Calculated properties

Task: estimate the r2SCAN result for GaTi14Sn4RuO40 in P-1.
Answer: max. atomic moment 1.56 μB, saturation magnetization 0.00 T and E(lowest non-FM order) − E(FM) -1 meV per magnetic atom

Q: What does r2SCAN give for the (10-10) face of hexagonal Nb3C2As in No. 194?
A: The adsorption energy of intact H2O (r²SCAN) is -0.91 eV.

Task: estimate the HSE06 result for orthorhombic sodium yttrium manganese oxide (NaYMnO4) in No. 57.
Answer: calculated E_g 1.9 eV

Task: estimate the r2SCAN+U result for rhombohedral CaFeSnSb2P6O24 in No. 146.
Answer: compression modulus 68 GPa

Task: estimate the HSE06 result for AlIrI2Br4 in C2/c.
Answer: calculated E_g 2.9 eV

Q: What does a hydrogen-like model (on r2SCAN+rVV10's band mass) give for interstitial H in LiInO2 in I41/amd (remark: a hydrogen-like estimate)?
A: The deepest defect transition level measured from the nearer of the VBM and CBM (HSE06) is 0.01 eV and the E_C − E_D of interstitial hydrogen (HSE06) is 0.01 eV.

Q: What does r2SCAN give for monoclinic chromium titanium niobium telluride (CrTiNb10Te16) in No. 6?
A: The volumetric mass density is 6.84 g/cm3, the decomposition energy ΔE_d (compound minus competing phases) is 32 meV atom⁻¹, the atomisation energy per atom is 4.43 eV/atom and the DOS at the Fermi level is 0.39 per eV per atom.

Q: What does r2SCAN give for trigonal In2PbBaGe8N14 in No. 143?
A: The volumetric mass density is 6.70 g/cm3, the decomposition energy ΔE_d (compound minus competing phases) is 40 meV atom⁻¹ and the atomisation energy per atom is 4.34 eV/atom.

Task: estimate the r2SCAN+rVV10 result for tetragonal bismuth nickel oxide (Bi2NiO4) in No. 130 (gap: G0W0, wavelength: 589, thickness: 500).
Answer: calculated E_P at the smallest direct gap 0.00 eV

Q: What does r2SCAN give for La2SnO in P3121?
A: The atomic volume is 30 A^3/atom.

Task: estimate the r2SCAN result for tetragonal PdPt5 intermetallic in No. 123.
Answer: heat of formation 0.0 eV/atom

Task: estimate the r2SCAN result for the (3-1-21) face of rhombohedral strontium tungsten oxide (SrW6O12) in No. 148 (remark: perhaps lowered by a distortion).
Answer: surface energy per unit area 1.4 J/m^2

Task: estimate the r2SCAN result for the (10-17) face of rhombohedral strontium phosphide (Sr2P) in No. 166.
Answer: electron work function 2.5 eV

Q: What does r2SCANh give for rhombohedral zinc palladium titanium oxide (Zn16PdTi15O48) in No. 146?
A: The heat of formation is -2.6 eV/atom.

Q: What does r2SCAN give for ZnInAlSnN4 in Pc?
A: The compression modulus is 162 GPa.

Task: estimate the DD-RSH-CAM with spin-orbit coupling result for hexagonal lithium strontium arsenide (LiSrAs) in No. 187.
Answer: calculated E_g 1.3 eV

Q: What does PBEsol give for orthorhombic Ga2O3 (gallium(III) oxide) in No. 62?
A: The net magnetization is 0.0 μ_B/atom.

Q: What does r2SCAN give for rhombohedral lanthanum zinc arsenide (LaZn3As3) in No. 148?
A: The heat of formation is -0.7 eV/atom.

Task: estimate the r2SCAN result for trigonal nickel copper tin antimonide (Ni2Cu5Sn4Sb4) in No. 164.
Answer: rigidity modulus 36 GPa and Young's modulus 95 GPa

Q: What does r2SCAN+rVV10 give for monoclinic lanthanum actinium nitride (LaAcN2) in No. 8?
A: The volumetric mass density is 8.24 g/cm3, the decomposition energy ΔE_d (compound minus competing phases) is 4 meV atom⁻¹ and the atomisation energy per atom is 5.88 eV/atom.

Q: What does r2SCAN give for Sr3SiO5 in P4/ncc?
A: The atomic volume is 15 A^3/atom.
When it is measured, the volume is 14.32 Å³/atom (diffraction).

Q: What does r2SCAN give for monoclinic lead zirconium oxide (PbZrO4) in No. 13?
A: The compression modulus is 150 GPa.

Task: estimate the r2SCAN result for triclinic Mo6LaSe4S4 in No. 1.
Answer: heat of formation -1.0 eV/atom

Task: estimate the r2SCAN result for cubic MgAl2O4 (magnesium aluminate) in No. 198.
Answer: mean surface energy of the equilibrium morphology 1.28 J/m^2, percentage of total facet area from the dominant form in the equilibrium morphology 100 %, Wulff shape flatness 1, elongation of the equilibrium crystal shape 1, particle sphericity from the Wulff construction 0.81 and E_form (5 nm NP) -3.108 eV/atom
In experiments on MgAl2O4 (spinel, Fd-3m), the mean surface energy is 1.8 J/m² (surface enthalpy, average over faces, derived indirectly, oxide melt solution calorimetry).